DFT results

- MnWN2 (P63/mmc): DFT-PBEsol Poisson's ratio (Hill) 0.249, longitudinal sound speed in the polycrystalline material 6.850 km/s, transverse wave speed c_T in a polycrystalline solid 3.959 km/s, θ_D from elastic constants 624.8 K
- UMn2Ge2 (I4/mmm): DFT-PBEsol magnetization M 1.15 μB per atom; vs expt.: net moment 1.2 μB/atom (roughly, at a low temperature, by pulsed-field magnetisation, on a single crystal)
- InPd4BiSb2 (P1): DFT-HSE06 (remark: doubtful: it includes the strain energy of another functional's geometry) energy difference ΔE with respect to the Imm2 ordered configuration -10.16 meV/atom
- La2OS2 (P4/nmm): r2SCAN+D3(BJ) (remark: doubtful: the cell is unstable against strain in DFT) second-order elastic constant C11 136.1 GPa, second-order elastic constant C12 47.68 GPa, second-order elastic constant C13 43.14 GPa, second-order elastic constant C33 99.72 GPa, second-order elastic constant C44 -9.91 GPa
- Y2AuCu (Pmc21): DFT-r2SCAN DOS near E_F (about ±0.2 eV) 0.744 states/eV per atom
- ScTeCl (Pmmn): HSE06+D3 mean atomic volume 29.1 Å^3/atom
- O (C2/m), at 6 GPa: HSE06+D3(BJ) (remark: doubtful) directionally averaged hole effective mass (harmonic mean) 1.038 mₑ
- Sc2In2Al3N7 (Cm), -2.4% uniaxial strain along [010]: GLLB-SC (remark: doubtful) directionally averaged hole effective mass (harmonic mean) 1.270 mₑ
- Ti2ZnO (Cmcm): SevenNet-l3i5 (machine-learned potential) lowest q = 0 optical phonon frequency ν_opt (minus sign if imaginary) -54.49 cm^-1
- Pt4GeS4Se (R3m): N12 mean atomic volume 16.1 Å^3/atom
- CaAgSb (P-6m2): DFT-r2SCAN DOS near E_F (about ±0.2 eV) 0.150 states/eV per atom
- KBaBi (P-62m): DFT-HSE06 mean atomic volume 42.9 Å^3/atom